At the DFT (PBEsol) level, Sn2Cu3Co3 (Pmm2, orthorhombic) (-2.4% [100] uniaxial strain) shows an a-axis lattice constant of 4.138 Å, a lattice parameter b of 5.349 Å, a cell parameter along the c axis of 4.643 Å, a theoretical density of 9.775 g/cc, an average nearest-neighbour interatomic distance of 2.532 Å and a shortest center-to-vertex distance in the Cu coordination polyhedron of 2.471 Å. Measurements on unstrained Cu2ZnGeTe4 (stannite, I-42m) find a density of 6.067 g/cm³ (300 K, X-ray). According to DFT (r2SCAN), Cu2ZnGeTe4 (I-4) (+0.8% biaxial strain in the (001) plane) has an a-axis lattice constant of 6.070 Å, a cell parameter along the c axis of 11.89 Å, a theoretical density of 5.881 g/cc, an average nearest-neighbour interatomic distance of 2.585 Å, a shortest center-to-vertex distance in the Zn coordination polyhedron of 2.643 Å and a largest Zn–ligand distance in the first coordination shell of 2.643 Å. Measurements on PdSe2O5 (C2/c) find a = 12.198, b = 5.55, c = 7.2 Å (193 K, X-ray diffraction, on the paper's own axes). According to rev-vdW-DF2, PdSe2O5 (C2/c, monoclinic) (-3% equibiaxial strain in (010)) has an a-axis lattice constant of 11.76 Å, a lattice parameter b of 5.776 Å, a cell parameter along the c axis of 6.873 Å, a theoretical density of 5.142 g/cc, an average nearest-neighbour interatomic distance of 1.775 Å and a shortest center-to-vertex distance in the Se coordination polyhedron of 1.718 Å. In the lab, Li2Se (Fm-3m) shows a = 6.01 Å (cF12) and a density of 2.91 g/cm³. According to DFT (PBE), antifluorite Li2Se (Fm-3m) has an a-axis lattice constant of 6.010 Å, a theoretical density of 2.841 g/cc and an average nearest-neighbour interatomic distance of 2.602 Å. In experiments on Hf0.5Ti0.5O2 (Pbcn), the density is 7.21 g/cm³. According to DFT (r2SCAN), ordered Hf0.5Ti0.5O2 (Cm, monoclinic) has an a-axis lattice constant of 12.74 Å, a lattice parameter b of 3.863 Å, a cell parameter along the c axis of 6.746 Å, a theoretical density of 6.080 g/cc, an average nearest-neighbour interatomic distance of 1.908 Å and a lattice parameter β (conventional cell) of 107.2 degrees. In the lab, CoSc3C4 (Immm) shows a = 3.393, b = 4.369, c = 11.985 Å (293 K, diffraction, on the paper's own axes). At the DFT (PBEsol) level, CoSc3C4 (Immm, orthorhombic) (+3% equibiaxial strain in (001)) shows an a-axis lattice constant of 3.509 Å, a lattice parameter b of 4.419 Å, a cell parameter along the c axis of 11.65 Å, a theoretical density of 4.446 g/cc, an average nearest-neighbour interatomic distance of 1.870 Å and a shortest center-to-vertex distance in the Co coordination polyhedron of 2.055 Å. According to DFT (PBE), ordered Ga0.25Al0.75As (Pm, monoclinic) has an a-axis lattice constant of 6.662 Å, a lattice parameter b of 4.055 Å, a cell parameter along the c axis of 7.012 Å, a theoretical density of 3.947 g/cc, an average nearest-neighbour interatomic distance of 2.482 Å and a lattice parameter β (conventional cell) of 90.02 degrees. At the DFT (PBE) level, VNbP2 (Imm2, orthorhombic) shows an a-axis lattice constant of 3.244 Å, a lattice parameter b of 3.287 Å, a cell parameter along the c axis of 11.05 Å, a theoretical density of 5.798 g/cc, an average nearest-neighbour interatomic distance of 2.448 Å and a shortest center-to-vertex distance in the V coordination polyhedron of 2.412 Å. According to DFT (r2SCAN), Zr2SrBaO6 (Cmcm, orthorhombic) (+1.6% equibiaxial strain in (001)) has an a-axis lattice constant of 8.436 Å, a lattice parameter b of 8.500 Å, a cell parameter along the c axis of 8.228 Å, a theoretical density of 5.667 g/cc, an average nearest-neighbour interatomic distance of 2.237 Å and a shortest center-to-vertex distance in the O coordination polyhedron of 2.088 Å. At the DFT (PBE) level, InLiTl2Cl6 (P-3m1, trigonal) (-2% [0001] uniaxial strain) shows an a-axis lattice constant of 7.229 Å, a cell parameter along the c axis of 6.245 Å, a theoretical density of 4.367 g/cc, an average nearest-neighbour interatomic distance of 2.706 Å, a shortest center-to-vertex distance in the In coordination polyhedron of 2.538 Å and a largest In–ligand distance in the first coordination shell of 2.538 Å. At the DFT-LDA level, GaFe2As (P21, monoclinic) (-2% equibiaxial strain in (001)) shows an a-axis lattice constant of 4.450 Å, a lattice parameter b of 4.449 Å, a cell parameter along the c axis of 4.686 Å, a theoretical density of 9.185 g/cc, an average nearest-neighbour interatomic distance of 2.291 Å and a shortest center-to-vertex distance in the Ga coordination polyhedron of 2.319 Å. At the DFT (PBEsol) level, ordered Ge0.5Si2.5N4 (Pm, monoclinic) (+1.5% equibiaxial strain in (010)) shows an a-axis lattice constant of 7.792 Å, a lattice parameter b of 2.921 Å, a cell parameter along the c axis of 7.819 Å, a theoretical density of 3.494 g/cc, an average nearest-neighbour interatomic distance of 1.756 Å and a shortest center-to-vertex distance in the Ge coordination polyhedron of 1.810 Å.